Ge1 Sn1 Te2 (space group P4/mmm, #123), (001) biaxial strain, ε = +1% | PET-OMat-S (machine-learned potential) | atomic volume 31 Å^3/atom
Ca1 Hf1 La2 Zn4 (space group R-3m, #166), under uniaxial strain of +1% in the [0001] direction | PBEsol | atomic volume 23 Å^3/atom
Ag2 Al3 Cu2 (space group I4mm, #107), (001) biaxial strain, ε = -0.5% | PBEsol | atomic volume 14 Å^3/atom
O6 Pb1 Sn1 Zr2 (space group P4/mmm, #123) | PBE | atomic volume 15 Å^3/atom
Ag2 Cd3 Cu7 (space group P-4m2, #115) | PET-OMat-S (machine-learned potential) | atomic volume 15 Å^3/atom
BaCaRu2O6 (space group Amm2) | PBE | atomic volume 13 Å^3/atom
In1 Mo3 Se3 (space group P6_3/m, #176), under uniaxial strain of +3% in the [11-20] direction | LDA | atomic volume 21 Å^3/atom
defect chalcopyrite MnGa2S4, magnetic moments reversed on every other (110) plane | PBEsol | atomic volume 21 Å^3/atom [experiment: MnGa2S4 (C2/c): volume = 20.77 Å³/atom (diffraction)]
N5 Nb3 Ta2 (space group P-6m2, #187) | PBEsol | atomic volume 11 Å^3/atom
NbVSe5 (space group Cm) | PBEsol | atomic volume 27 Å^3/atom
Cu2 P2 Zr1 (space group P-3m1, #164) | PBEsol | atomic volume 15 Å^3/atom
Co1 Ni3 (space group R-3m, #166) | PET-OMat-S (machine-learned potential) | atomic volume 11 Å^3/atom
Mo1 W7 (space group C2/m, #12), (001) biaxial strain, ε = -1.2% | PET-OMAD-S (machine-learned potential) | atomic volume 15 Å^3/atom
LaPt2GeSi (space group Pmm2) | PBEsol | atomic volume 19 Å^3/atom
B2 CoAl | PBEsol | atomic volume 11 Å^3/atom
Al1 La1 N3 Sc1 (space group I4mm, #107) | PET-OMat-S (machine-learned potential) | atomic volume 13 Å^3/atom
Ge5S4Se (space group Immm) | LDA | atomic volume 19 Å^3/atom
4H-SiC (space group P63mc), -1.6% uniaxial strain along [0001] | PBEsol | atomic volume 10 Å^3/atom [experiment: unstrained SiC (27-layer polytype, R3m): volume = 10.34 Å³/atom (diffraction)]
As (space group Pm-3m, #221) | LDA | atomic volume 20 Å^3/atom [experiment: As (R-3m): volume = 21.33 Å³/atom (78 K, diffraction)]
Cu3Zn5O8 (space group Amm2) | LDA | atomic volume 11 Å^3/atom
W2GeSi3 (space group Pm) | r2SCAN | atomic volume 14 Å^3/atom
C1 Hf1 P3 Ti3 (space group R3m, #160), under uniaxial strain of -4.5% in the [0001] direction | PBE | atomic volume 14 Å^3/atom
Ag5 Ba1 (space group P6/mmm, #191) | PBE | atomic volume 23 Å^3/atom [experiment: volume = 22.42 Å³/atom (diffraction)]
Al1 Ga2 Sb3 (space group P3m1, #156) | PBEsol+D3(BJ) | atomic volume 28 Å^3/atom
Al1 Cu1 O2 (space group P3m1, #156) | PBEsol | atomic volume 11 Å^3/atom [experiment: Al1 Cu1 O2 (R-3m): volume = 10.04 Å³/atom (diffraction)]
PbSiPAs (space group R3m) | rev-vdW-DF2 | atomic volume 23 Å^3/atom
As2 Cl2 Cr1 V1 (space group P-6m2, #187) | rev-vdW-DF2 | atomic volume 18 Å^3/atom
C1 Cu2 N2 (space group I4/mmm, #139), (100) biaxial strain, ε = -2.25% | vdW-DF-cx | atomic volume 12 Å^3/atom
B11 TiCu, under uniaxial strain of -1.5% in the [110] direction | EAM (force field) | atomic volume 15 Å^3/atom [experiment: unstrained TiCu (P4/nmm): volume = 14.22 Å³/atom (diffraction)]
Nb3TiO8 (space group Cmmm) | MACE-MPA-0 (machine-learned potential) | atomic volume 12 Å^3/atom
brookite TiO2 (space group Pbca, #61) | PET-OMat-S (machine-learned potential) | atomic volume 11 Å^3/atom [experiment: volume = 10.72 Å³/atom (diffraction)]
Mo1 Nb2 W2 (space group Cm, #8), (001) biaxial strain, ε = -3% | PBEsol | atomic volume 16 Å^3/atom